ZnSc₂S₄ thiospinel by HSE06 => lattice parameter a 10.506 Å [expt.: a = 10.483 Å (spinel)]
sodium lutetium sulfide (NaLuS₂) (R3̄m) by B3LYP => lattice parameter a 3.942 Å, lattice constant c 20.140 Å [expt.: a = 3.885, c = 19.87 Å (α-NaFeO2 type, X-ray diffraction)]
Li2SiO3 (Cmc21) by RPBE => lattice parameter a 9.568 Å, b-axis length 5.517 Å, lattice constant c 4.795 Å [expt.: a = 9.394, b = 5.404, c = 4.649 Å (298 K, diffraction, on the paper's own axes)]
rhodium(III) oxide (Rh₂O₃) (R3̄c) by MS2 => lattice parameter a 5.130 Å, lattice constant c 13.909 Å [expt.: a = 5.11, c = 13.83 Å (D5_1 type (corundum))]
TlSe-type thallium monosulfide by BEEF-vdW => lattice parameter a 8.069 Å, lattice constant c 7.044 Å [expt.: a = 7.77, c = 6.79 Å]
nickelphosphide (trinickel phosphide) by RPBE => lattice parameter a 9.026 Å, lattice constant c 4.420 Å [expt.: a = 8.95, c = 4.39 Å (Ni3P type)]
thio-LISICON Li₄GeS₄ by RPBE => lattice parameter a 14.293 Å, b-axis length 7.909 Å, lattice constant c 6.333 Å [expt.: a = 14.034, b = 7.755, c = 6.15 Å (diffraction, on the paper's own axes)]
half-Heusler MnNiSb (F-43m) by PBE => lattice parameter a 5.912 Å [expt.: a = 5.915 Å (MgAgAs type)]